crystal	space group	method	volume [Å³ per atom]	measured
CIn2S	No. 160	PET-MAD-S 1.6 (machine-learned potential)	20.9	-
wilkmanite (trinickel tetraselenide)	No. 12	PBEsol	16.0	volume 16.79 Å³/atom (diffraction)
rock-salt scandium(III) nitride	No. 225	PET-OMat-S (machine-learned potential)	11.5	volume 10.94 Å³/atom (diffraction)
aluminium orthophosphate	No. 4	SevenNet-l3i5 (machine-learned potential)	16.4	AlPO4 (P3121): volume 12.89 Å³/atom (diffraction)